When cubic calcium zirconium oxide (Pm-3m) is calculated with PBEsol, the calculated density is 4.318 g/cm³, the average nearest-neighbour interatomic distance is 2.220 Å, the unit-cell edge length a is 4.101 Å and the ⟨d⟩ from the Ca site to its 12 NNs is 2.900 Å. In experiments on it, a = 4.02 Å (diffraction). In experiments on CaZrO3 (perovskite type, Pnma), the density is 4.621 g/cm³ (X-ray cell volume).
When Ga2NTe (R-3m) is calculated with PBE, the calculated density is 6.589 g/cm³, the average nearest-neighbour interatomic distance is 2.484 Å, the unit-cell edge length a is 3.247 Å, the c lattice constant is 23.28 Å and the ⟨d⟩ from the Ga site to its 3 NNs is 2.229 Å.